Calculated properties

cubic AgNa<sub>3</sub>O [Pm-3m]
functional: r2SCAN
calculated minimum vertical gap between the valence and conduction bands: 0.88 eV

tetragonal GaCuGe<sub>2</sub>P<sub>4</sub> [P-42c]
functional: r2SCAN
calculated minimum vertical gap between the valence and conduction bands: 0.53 eV

tetragonal SrCs<sub>2</sub>Cl<sub>4</sub> [I4/mmm]
functional: HSE06
calculated minimum vertical gap between the valence and conduction bands: 6.33 eV

trigonal SbAsTe<sub>2</sub>I<sub>2</sub> [P3m1]
functional: HSE06
calculated minimum vertical gap between the valence and conduction bands: 1.14 eV

NaTlTe2 [I4/mcm]
functional: HSE06
calculated minimum vertical gap between the valence and conduction bands: 0.41 eV

orthorhombic YP<sub>2</sub>O<sub>6</sub>F [I2<sub>1</sub>2<sub>1</sub>2<sub>1</sub>]
functional: r2SCAN
calculated minimum vertical gap between the valence and conduction bands: 6.23 eV

hexagonal YCl<sub>3</sub> [P6<sub>3</sub>/m]
functional: r2SCAN
calculated minimum vertical gap between the valence and conduction bands: 4.46 eV

tetragonal Cu<sub>2</sub>Ba<sub>3</sub>S<sub>2</sub>F<sub>4</sub> [I4/mmm]
functional: HSE06
calculated minimum vertical gap between the valence and conduction bands: 2.90 eV

NaMgCoH6 [F-43m]
functional: HSE06
calculated minimum vertical gap between the valence and conduction bands: 4.66 eV

tetragonal BiMg<sub>4</sub>KAs<sub>2</sub> [P4/mmm]
functional: HSE06
calculated minimum vertical gap between the valence and conduction bands: 1.26 eV

rhombohedral MoTlLiO<sub>4</sub> [R3]
functional: HSE06
calculated minimum vertical gap between the valence and conduction bands: 5.10 eV

NaICl4 [P4/mcc]
functional: HSE06
calculated minimum vertical gap between the valence and conduction bands: 2.74 eV

AcBr3 [P63/m]
functional: HSE06
calculated minimum vertical gap between the valence and conduction bands: 5.17 eV

orthorhombic InCl [Cmcm]
functional: HSE06
calculated minimum vertical gap between the valence and conduction bands: 1.84 eV

monoclinic Ta<sub>2</sub>Sr<sub>3</sub>O<sub>8</sub> [Pm]
functional: HSE06
calculated minimum vertical gap between the valence and conduction bands: 4.97 eV

Ba3NiO4 [Immm]
functional: r2SCAN+U+rVV10
calculated minimum vertical gap between the valence and conduction bands: 2.23 eV

monoclinic V<sub>2</sub>AlTlO<sub>8</sub> [C2/m]
functional: HSE06
calculated minimum vertical gap between the valence and conduction bands: 3.70 eV

HgHCO3 [P21/c]
functional: HSE06+D3
calculated minimum vertical gap between the valence and conduction bands: 4.72 eV
D<sub>calc</sub>: 5.54 g/cm3
decomposition energy (negative if stable): 11 meV/atom

rhodium uranium oxide Rh₂UO₆ [#162]
functional: HSE06
calculated minimum vertical gap between the valence and conduction bands: 1.74 eV

RbGaO2 [I-42d]
functional: HSE06
calculated minimum vertical gap between the valence and conduction bands: 4.89 eV

RbBaBi [P63/mmc]
functional: HSE06
calculated minimum vertical gap between the valence and conduction bands: 0.50 eV

RbAc2CuSeS3 [Cmcm]
functional: HSE06
calculated minimum vertical gap between the valence and conduction bands: 2.45 eV

orthorhombic LiGeBr<sub>3</sub> [Pna2<sub>1</sub>]
functional: HSE06
calculated minimum vertical gap between the valence and conduction bands: 3.85 eV

tetragonal BiBaO<sub>2</sub>I [I4mm]
functional: HSE06
calculated minimum vertical gap between the valence and conduction bands: 3.23 eV

orthorhombic Bi<sub>2</sub>SnCs<sub>2</sub> [Ibam]
functional: HSE06
calculated minimum vertical gap between the valence and conduction bands: 1.15 eV

orthorhombic ScOF [Imma]
functional: HSE06
calculated minimum vertical gap between the valence and conduction bands: 5.99 eV
D<sub>calc</sub>: 3.15 g/cm3
decomposition energy (negative if stable): 115 meV/atom

hexagonal BaO [P6<sub>3</sub>/mmc]
functional: HSE06
calculated minimum vertical gap between the valence and conduction bands: 3.51 eV
D<sub>calc</sub>: 5.16 g/cm3
decomposition energy (negative if stable): 14 meV/atom
experiment: BaO (NaCl type, Fm-3m): smallest direct gap 3.98 eV (single crystal, 2 K, direct gap at X point); BaO (halite, Fm-3m): density 6.09 g/cm³ (calculated from molar volume)

rhombohedral NbGaPb<sub>2</sub>O<sub>6</sub> [R3m]
functional: HSE06
calculated minimum vertical gap between the valence and conduction bands: 3.50 eV
calculated fundamental gap including spin–orbit effects: 3.46 eV

orthorhombic VCsO<sub>3</sub> [Pbcm]
functional: r2SCAN+rVV10
calculated minimum vertical gap between the valence and conduction bands: 3.49 eV

orthorhombic Bi<sub>4</sub>O<sub>7</sub> [Pna2<sub>1</sub>]
functional: HSE06
calculated minimum vertical gap between the valence and conduction bands: 2.31 eV
calculated fundamental gap including spin–orbit effects: 2.21 eV
experiment: Bi4O7 (P-1): band gap 1.82 eV (powder, UV-vis diffuse reflectance)

Si4Se3 [R-3]
functional: r2SCAN+rVV10
calculated minimum vertical gap between the valence and conduction bands: 1.38 eV

orthorhombic Sr<sub>2</sub>Fe<sub>2</sub>F<sub>10</sub>·H<sub>2</sub>O [Cmce]
functional: r2SCAN+U
calculated minimum vertical gap between the valence and conduction bands: 3.79 eV